DFT results

[optB88-vdW] SrAuSi3 (I4mm): heat of formation = -0.4 eV per atom
[rev-vdW-DF2] L12 FePd3 (Pm-3m): magnetization M = 1.1 Bohr magnetons per atom; vs experimental value: saturation moment per atom 1 μB (Cu3Au type, approximate value)
[PBE+U] cubic double perovskite Ba2MgWO6: volume per atom = 14 Å³ per atom; vs experimental value: volume 13.35 Å³/atom (diffraction)
[DFT (PBE)] antifluorite Li2Se (Fm-3m): volume per atom = 18 Å³ per atom; vs experimental value: volume 18.05 Å³/atom (diffraction)
[HSEsol] lawrencite (FeCl2) (R-3m): ε_∞ = 3.19
[PBE+D3] lime (CaO): calculated E_g^dir = 4.02 eV; vs experimental value: smallest direct gap 6.88 eV (NaCl structure, 2 K, at X)
[optB86b-vdW] AlB2-type YSi2: heat of formation = -0.6 eV per atom
[LC-ωPBE] gurimite (Ba3V2O8), on the r2SCAN structure: calculated band-gap energy = 10.9 eV; vs experimental value: band gap 3.57 eV (powder, UV-vis diffuse reflectance)
[vdW-DF2] θ-CuAl2 (I4/mcm): heat of formation = -0.1 eV per atom; vs experimental value: formation enthalpy -40.2 kJ/mol (θ)
[DFT-LDA] MnB4 (P21/c): volume per atom = 7 Å³ per atom; vs experimental value: MnB4 (C2/m): volume 7.33 Å³/atom (diffraction)
[DFT (PBEsol)] isoferroplatinum (FePt3) (remark: in its own antiferromagnetic order): magnetization M = 0.0 Bohr magnetons per atom; vs experimental value: Fe0.25Pt0.75 (alloy, Fm-3m): saturation moment per atom 0.94 μB (4.2 K, magnetization)
[DFT-LDA] BaMn2As2 (I4/mmm): volume per atom = 19 Å³ per atom
[r2SCANh] Na2Ti3O7 (P21/m): calculated E_g^dir = 4.54 eV; vs experimental value: optical gap 3.7 eV (pristine, undoped, UV-vis diffuse reflectance)
[PBE+D3] B2 YRh (Pm-3m): volume per atom = 20 Å³ per atom; vs experimental value: volume 19.77 Å³/atom (diffraction)
[LAK] ThCr2Si2-type BaPd2As2 (I4/mmm): longitudinal sound speed = 3.91 km s⁻¹, shear wave velocity = 2.11 km s⁻¹, θ_Debye = 247 K; vs experimental value: BaPd2As2 (ThCr2Si2-type tetragonal, I4/mmm): Debye temperature 144 K (single crystal, calorimetric, specific heat)
[HSE06 hybrid DFT] Ti2InC (P63/mmc): cell length a = 3.115 Å, c = 14.125 Å; vs experimental value: a = 3.13, c = 14.06 Å (MAX phase)